Calculations on Ga5P4As (R3m) with MACE-MPA-0 (machine-learned potential) yield a volume of 21.4 Å³/atom. With GFN1-xTB (tight binding), we obtain for GeC (P-6m2, #187) a volume of 12.9 Å³/atom. With PBEsol, we obtain for KMgNiO<sub>6</sub>I (P312, #149) a volume of 15.0 Å³/atom. With PBE, we obtain for In (Im-3m, #229) a volume of 27.3 Å³/atom. Experimentally, In (I4/mmm) has a volume of 26.02 Å³/atom (diffraction). Calculations on CdHg<sub>3</sub>Se<sub>4</sub> (P-43m, #215) with LDA yield a volume of 27.8 Å³/atom. Calculations on PbV<sub>2</sub>O<sub>6</sub> (C2/m, #12) with rev-vdW-DF2 yield a volume of 14.2 Å³/atom. Calculations on InGa<sub>2</sub>Al<sub>3</sub>As<sub>6</sub> (Cm, #8) with PET-OMat-S (machine-learned potential) yield a volume of 24.6 Å³/atom. With SevenNet-l3i5 (machine-learned potential), we obtain for SnGe (Pmma, #51) a volume of 29.2 Å³/atom. Calculations on hexagonal Gd<sub>2</sub>O<sub>3</sub> with PBE yield a volume of 14.5 Å³/atom. As measured, Gd2O3 (Ia-3) has a volume of 15.70 Å³/atom (diffraction). Calculations on α-MnTe (P63/mmc) with PBE (remark: not the ground state) yield a volume of 22.9 Å³/atom. In experiments on MnTe (P63/mmc), the volume is 25.08 Å³/atom (diffraction). Calculations on InGa<sub>5</sub>N<sub>6</sub> (P31m, #157) with PET-MAD-S 1.6+D3(BJ) (machine-learned potential) yield a volume of 11.9 Å³/atom. Calculations on RhCo<sub>2</sub>Ni (Pmm2, #25) with PBE yield a volume of 11.9 Å³/atom.